First-principles data

crystal, symmetry, case, method, remark, result, expt.
La2NiSiO6, P4/mmm, at 3 GPa, DFT-PBEsol, not the ground state, volume 10.6 Å3/atom, -
CsTlI2, P-3m1, -, PET-MAD-S 1.6 (machine-learned potential), -, softest optical mode frequency at q = 0 (negative if unstable) 30.59 cm⁻¹, -
InAlO3, R32, -, DFT-PBE, -, density ρ 5.778 g/cm3; average nearest-neighbor distance 1.991 angstrom; unit cell dimension a 5.240 angstrom; unit-cell edge length c 13.76 angstrom; Al-site bond length averaged over the 6 nearest neighbours 1.972 angstrom, -
clinocervantite (diantimony tetroxide), -, -, DFT-PBEsol, -, "calculated direct gap E_g,dir 2.277 eV", "SbO2 (Pna21): band gap = 3.26 eV (powder, UV-vis absorption at room temperature)"
Ag2PbGeTe4, Ama2, -0.8% biaxial strain in the (001) plane, PET-OMat-S (machine-learned potential), -, volume 32.3 Å3/atom, -
PbIn2ZrO6, R32, -, DFT-r2SCAN, -, formation enthalpy -2.04 eV per atom, -
SnMo3Te8, Pm, -, rVV10, -, volume 27.9 Å3/atom, -
WMo2Re2S10, -, "2D sheet, +2.4% biaxial strain in its plane", DFT-PBE, -, strain energy 15.35 meV atom⁻¹; mean in-plane stress (σ_xx + σ_yy)/2 (negative in compression) 3.343 N/m, -
wurtzite magnesium oxide, -, -, GW (G₀W₀@LDA), -, "calculated direct gap E_g,dir 5.997 eV", MgO (Fm-3m): band gap = 7.8 eV (direct)
AgCu2Sn, Pmm2, -2.25% uniaxial strain along [001], DFT (LDA), -, volume 15.0 Å3/atom, -
In2GaAlN4, P3m1, -, PET-OMAD-S (machine-learned potential), -, volume 13.2 Å3/atom, -
CuAu-ordered GaAlN2, P-4m2, -, MACE-MPA-0 (machine-learned potential), -, structural energy difference relative to the Pm form 7.26 meV atom⁻¹, -
fluorite-type strontium chloride, -, -1% biaxial strain in the (001) plane, DFT-PBEsol, doubtful, electron effective mass 0.38 m_0, -
Al2TaVO8, Cm, -, DFT-PBEsol, without LO-TO splitting, top zone-centre optical mode 983 cm⁻¹, -
HfTiSi2, R-3m, -, DFT-PBE, -, product of resistivity and electron mean free path along the c direction 37.66 10⁻¹⁶ Ω m², -
GaCrP, P-62m, -, DFT-PBE, -, electronic DOS in a window of about ±0.2 eV centered on the Fermi energy 0.688 states/eV per atom; spin polarisation in the vicinity of the Fermi level -1.24 %; largest single-site spin moment (m_max) 0.977 μB, -
Li2TaSbO6, P4/m, -, DFT-PBE, -, electron effective mass 0.35 m_0, -
YScIn2N4, Pmmm, Pmm2 order with 62% unlike pairs, DFT-PBE, -, volume 13.2 Å3/atom, -
Ca3Mn2O7, Cmcm, "-3.6% uniaxial strain along [001], other dimensions held", DFT-PBE, -, "orientationally averaged effective hole mass (harmonic average) 2.224 m_0; largest single-site spin moment (m_max) 2.360 μB; strain energy 12.88 meV atom⁻¹; uniaxial stress (+ tensile, − compressive) -10.40 GPa", -
GeSi5N8, Pm, -3% biaxial strain in the (010) plane, DFT-r2SCAN, -, orientationally averaged effective hole mass (harmonic average) 0.987 m_0; strain energy 35.54 meV atom⁻¹; average in-plane stress (tensile positive) -17.70 GPa, -
HgCdSeTe, Pmm2, -, Stillinger-Weber (force field), -, volume 30.8 Å3/atom, -
Ti2S3Se, -, "2D sheet, +1% uniaxial strain along a shortest lattice vector", DFT (LDA), -, unit cell dimension a 3.322 angstrom; unit cell dimension b 5.680 angstrom; average nearest-neighbor distance 2.383 angstrom; distance between the outermost atomic planes 3.113 angstrom; distance from titanium to the closest atom in its first coordination shell 2.334 angstrom; d_max from Ti to its first coordination shell 2.583 angstrom, -
WSTe, R3m, at 4 GPa, PET-OMat-S+D3(BJ) (machine-learned potential), -, volume 19.5 Å3/atom, -
ilmenite-type ZnGeO3, R-3, -2% uniaxial strain along [1-100], PET-OMat-S (machine-learned potential), -, volume 10.3 Å3/atom, -